First-principles data

Compound  Symmetry  System  Theory  Remark  Result  experiment
rhombohedral InCdScO4  R3m  (11-20) surface plane, 7.0-Å-thick slab  MACE-MPA-0 (machine-learned potential)  -  surface formation energy 0.90 J/m^2  -
NiFe  C2/m  -  PET-OMat-S (machine-learned potential)  -  volume 11.2 Å³ per atom  NiFe (P4/mmm): volume = 11.49 Å³/atom (diffraction)
monoclinic K3ClI2  C2/m  neutral missing Cl atom, 24-atom supercell, +2.4% in-plane biaxial strain, (11-20)-oriented in the ordered crystal's frame, pure-element reservoirs  DFT (PBEsol)  -  E_f 4.35 eV  -
monoclinic SrBa2Si6  C2/m  (010) surface plane, 6.0-Å-thick slab  DFT-LDA  doubtful: it includes the strain energy of another functional's geometry  surface formation energy 0.86 J/m^2  -
cubic Cs2GeF6  Fm-3m  (110) surface plane, 9.7-Å-thick slab  DFT (PBE)  -  CBM depth below vacuum 2.23 eV  -
orthorhombic NbTa  Cmme  (010) surface plane, 7.0-Å-thick slab  DFT (PBE)  -  mean nearest-neighbour distance 2.807 Å; slab thickness between the outermost nuclei 4.556 Å; shortest interatomic distance 2.797 Å  -
FeI2  -  ultrathin sheet, with +0.5% equibiaxial strain applied in the sheet plane  r2SCAN meta-GGA  not the ground state  density of states within about 0.4 eV of the Fermi energy 0.770 states/eV per atom; spin polarization ratio near the Fermi energy -99.75 %; highest spin magnetic moment among all atomic sites 3.520 μ_B  -
monoclinic PdPt5Si3  C2  -  PET-OMat-S (machine-learned potential)  -  minimum optical phonon frequency ω_min at the Γ point (imaginary modes negative) 79.29 cm⁻¹  -
orthorhombic HfCaSi2  Amm2  (010) surface plane, 6.0-Å-thick slab  DFT (PBEsol)  doubtful: it includes the strain energy of another functional's geometry  surface formation energy 1.79 J/m^2  -
tetragonal Mn3O4  I41/amd  neutral O self-interstitial, 28-atom supercell, O-rich conditions  r²SCAN+rVV10  not the ground state; doubtful: it includes the strain energy of another functional's geometry  E_f 0.20 eV  -
hexagonal Al2La2I  P63/mmc  (11-20) surface plane, 4.4-Å-thick slab  DFT (PBEsol)  -  mean nearest-neighbour distance 2.927 Å; slab thickness between the outermost nuclei 2.280 Å; shortest interatomic distance 2.577 Å  -
rhombohedral TiBeCTe  R3m  (11-20) surface plane, 8.4-Å-thick slab  DFT (PBEsol)  doubtful: the cells may differ in a second way, such as a distortion that only some of them made, so their differences needn't come from the stated change  electron work function 4.24 eV  -
rhombohedral GaS  R-3m  ultrathin sheet, 3 layers thick  r²SCAN+D3(BJ)  -  ionization potential (IP) 6.01 eV  GaS (P63/mmc): ionisation energy = 6.5 eV (ultraviolet photoemission in ultrahigh vacuum)
monoclinic Al4As3Sb  Cm  neutral missing Al atom (site 2 of 4), 32-atom supercell, +1.2% in-plane biaxial strain, (10-10)-oriented in the ordered crystal's frame, pure-element reservoirs  MACE-MPA-0 (machine-learned potential)  -  E_f 3.26 eV  -
Pd2Ni3Ir3Si8  Cm  -  r2SCAN meta-GGA  -  ΔE_f -0.60 eV/atom  -
PdSe  P63/mmc  (10-10) surface, 13.3 Å film  DFT-LDA  -  electron work function 5.46 eV  -
zinc blende BN  -  -  DFT-LDA  -  calculated energy band gap 4.38 eV  band gap = 6.4 eV (zincblende, 300 K, indirect)
orthorhombic SrLiSb  Pnma  substitutional Se impurity at the Sb site, on 1 of 8 sublattice sites  PBE+D3  doubtful: it includes the strain energy of another functional's geometry  energy of substitution -0.34 eV  -
trigonal Hg3SeTe2  P3m1  (11-20) surface plane, 9.1-Å-thick slab  DFT-LDA  doubtful: it includes the strain energy of another functional's geometry  surface formation energy 0.25 J/m^2  -
orthorhombic Sn2ZrPb3O9  Amm2  -  DFT (PBEsol)  -  ΔE_f -1.84 eV/atom  -
α-GeSe  -  ultrathin sheet, 2 layers thick  rev-vdW-DF2  -  cleavage energy 0.48 J/m^2  -
L12 Ni3Mn  Pm-3m  (111) surface plane, 8.1-Å-thick slab  DFT (PBEsol)  -  density of states within about 0.2 eV of the Fermi energy 1.174 states/eV per atom; spin polarization ratio near the Fermi energy -17.39 %; highest spin magnetic moment among all atomic sites 3.418 μ_B  -
monoclinic AlGaIn2AsN3  Pm  -  DFT-LDA  -  ΔE_f -0.47 eV/atom  -
monoclinic SnSrS2  P21/c  -  PET-OMat-S (machine-learned potential)  -  volume 27.5 Å³ per atom  -
tetragonal GaInB2N4  I-4  neutral In on the B site (site 2 of 2), 32-atom simulation cell  DFT (PBEsol)  -  mean outward displacement of first-shell atoms from the defect site 0.409 Å; largest displacement of a host atom 0.424 Å  -
rhombohedral TaTiC2  R-3m  substitutional P impurity at the C site, on 1 of 14 sublattice sites  DFT (PBE)  -  density of states within about 0.4 eV of the Fermi energy 0.310 states/eV per atom  -
wurtzite GeC  P63mc  (10-10) surface plane, H-passivated thin film, t = 11.2 Å  HSE06@PBE  -  CBM depth below vacuum 1.38 eV  -
GaN  -  (10-10) surface plane, 8.3-Å-thick slab  r2SCAN meta-GGA  -  ionization potential (IP) 5.87 eV  GaN (P63mc): ionisation energy = 7.5 eV (p-type; sum of electron affinity and band gap)
AuTlSe2  I-4m2  (100) surface, 9.2 Å film  r2SCAN meta-GGA  -  density of states within about 0.2 eV of the Fermi energy 0.368 states/eV per atom  -
pyrite-type PdSb2  -  (001) surface plane, 12.9-Å-thick slab  DFT (PBEsol)  -  surface formation energy 0.72 J/m^2  -
silver subfluoride (Ag2F)  P-3m1  (11-20) surface, 4.4 Å film  DFT (PBEsol)  -  surface formation energy 0.85 J/m^2  -
CrFeB8  P2/m  -  DFT (PBE)  -  volume 7.3 Å³ per atom  -